Benchmark for Bi4(P2Se6)3 (P-1)

Volume: calculated: r2SCAN+rVV10 26.56 Å³/atom | expt.: 26.32 Å³/atom (293 K, diffraction)